Computed values

crystal	space group	case	functional	remark	result	measured
InGa<sub>2</sub>AlO<sub>6</sub>	R3	(0001) in-plane biaxial strain of +2.4%, no out-of-plane cell relaxation	revTPSS	doubtful	harmonic mean of the directional hole effective masses 1.682 m_0	-
cristobalite-type BPO4	I-4	+2.25% biaxial strain in the (001) plane	HSE06@PBE	-	calculated minimum direct band gap 9.561 eV	-
MnFeRh<sub>2</sub>	P4/mmm	-	MACE-MPA-0 (machine-learned potential)	-	G<sub>Hill</sub> 64.76 GPa; VRH Young's modulus 174.5 GPa; largest normal-mode wavenumber at the simulation cell's Brillouin-zone center 243.6 cm^-1; polycrystalline Poisson's ratio ν (Hill average) 0.347; longitudinal sound velocity v<sub>l</sub> (polycrystalline) 5.416 km s⁻¹; S-wave velocity of the polycrystalline material 2.621 km s⁻¹	-
CrCuSeTe	P3m1	+1.6% uniaxial strain parallel to [0001]	r²SCAN	-	net spin moment 0.8 μB/atom	-
ScSbSTe2	-	sheet	PBE	-	lowest zone-center optical phonon frequency (negative if imaginary) 58.81 cm^-1	-
Cd2SeTe	P-4m2	-	r²SCAN	doubtful: it includes the strain energy of another functional's geometry	formation energy -0.6 eV atom⁻¹	-
Sc<sub>4</sub>InBN<sub>6</sub>	P3m1	-	MACE-MPA-0 (machine-learned potential)	-	lowest zone-center optical phonon frequency (negative if imaginary) -305.0 cm^-1	-
ordered W<sub>0.5</sub>Mo<sub>0.5</sub>Te<sub>2</sub>	P-6m2	-	PBE	doubtful	harmonic mean of the directional hole effective masses 1.385 m_0	-
α-B<sub>6</sub>O	-	+1.6% uniaxial strain parallel to [1-100]	PBEsol	-	calculated minimum direct band gap 1.786 eV	-
LuNbMo4	F-43m	-	PET-OMat-S (machine-learned potential)	without LO-TO splitting	ω<sub>max</sub>(Γ) 328 cm^-1	-
NbSe<sub>2</sub>	-	2D slab	PBE	without LO-TO splitting	ω<sub>max</sub>(Γ) 285 cm^-1	-
Hf	Ibam	-	r²SCAN	-	atomic volume 22 Å^3/atom	Hf (P63/mmc): volume 22.35 Å³/atom (diffraction)
β-brass (CuZn)	Pm-3m	-	CHGNet 0.3.0 (machine-learned potential)	-	atomic volume 13 Å^3/atom	volume 12.77 Å³/atom (diffraction)
ordered Hf<sub>0.5</sub>Zr<sub>0.5</sub>S<sub>2</sub>	P2/m	+4.5% [010]/[100] shear strain	HSE06@PBE	-	calculated minimum direct band gap 1.819 eV	-
CaPbZr<sub>2</sub>O<sub>6</sub>	Amm2	-	PBE	doubtful: it includes the strain energy of another functional's geometry	energy relative to the P4/mmm phase -65.83 meV/atom	-
Sr2ZrTiO6	Fm-3m	-	PBEsol	without LO-TO splitting	ω<sub>max</sub>(Γ) 843 cm^-1	-
ZnCo2Se4	Fd-3m	-	LDA	doubtful: the gap is so narrow that the bands may be crossed or inverted	calculated E<sub>g</sub> 0.1 eV	-
GaP	P6<sub>3</sub>mc	using the GaAs cell parameters	LDA	-	calculated minimum direct band gap 0.382 eV	GaP (P63mc): band gap 2.19 eV (nanostructure, film, 10 K, photoluminescence excitation)
Ta<sub>2</sub>VTiSi<sub>4</sub>	Pmm2	+4.5% [010]/[001] shear strain	PET-OMat-S (machine-learned potential)	-	total energy per atom referenced to zero strain 9.970 meV/atom; shear stress 4.819 GPa	-
SnPbO<sub>2</sub>	Cm	-	r²SCAN	-	effective mass of electrons 0.34 m_0	-
ReSTe	P-6m2	-	LDA	doubtful: it includes the strain energy of another functional's geometry	formation energy -0.1 eV atom⁻¹	-
TiCo	Pm-3m	-	RPBE	doubtful	net spin moment 0.4 μB/atom	-
SrPbTi<sub>2</sub>O<sub>6</sub>	P4/mmm	-	r²SCAN	doubtful: it includes the strain energy of another functional's geometry	formation energy -3.0 eV atom⁻¹	-
Fe<sub>2</sub>Pt<sub>3</sub>	R-3m	ferromagnetic (11-20) planes stacked antiferromagnetically	LDA	doubtful	calculated density 17.51 g/cc; mean NN distance 2.506 Å	-
PtAl<sub>2</sub>	Fm-3m	using the PtIn<sub>2</sub> cell parameters	PBE	-	lowest zone-center optical phonon frequency (negative if imaginary) 100.5 cm^-1	-
ScInO<sub>3</sub>	R3c	-	LDA	-	calculated E<sub>g</sub> 2.8 eV	-
WS3	Pm-3m	-	optB88-vdW	without LO-TO splitting	ω<sub>max</sub>(Γ) 360 cm^-1	-
Mn	Fm-3m	-	r²SCAN	-	incompressibility 291 GPa	Mn (I-43m): bulk modulus 131 GPa (powder, X-ray diffraction in a diamond anvil cell to 42 GPa)
In<sub>2</sub>GaAlO<sub>6</sub>	P-6m2	-	WC	-	harmonic mean of the directional hole effective masses 1.768 m_0	-
ordered Sc<sub>0.5</sub>In<sub>0.5</sub>N	I4<sub>1</sub>/amd	pressurized to 15 GPa	PBEsol	-	volume change -6.468 %	-
Cs<sub>2</sub>AuGaCl<sub>6</sub>	Pmn2<sub>1</sub>	pressurized to 4 GPa	PET-OMat-S (machine-learned potential)	-	atomic volume 26 Å^3/atom	-
Pb<sub>2</sub>TiHfO<sub>6</sub>	Amm2	-	revPBE	doubtful: it includes the strain energy of another functional's geometry	formation energy -2.3 eV atom⁻¹	-